First-principles data

| Compound | Space group | observed | Theory | Volume per atom [Å3/atom] |
|---|---|---|---|---|
| tetragonal In<sub>3</sub>AsSb<sub>2</sub> | #119 | - | r2SCAN+D3(BJ) | 32.4 |
| rhombohedral Sc<sub>6</sub>YN<sub>7</sub> | #166 | - | PBE | 11.9 |
| D023 hafnium trialuminide | - | - | PBEsol | 16.8 |
| NaAgO | F-43m | NaAgO (I-4m2): volume 17.37 Å³/atom (diffraction) | WC | 14.7 |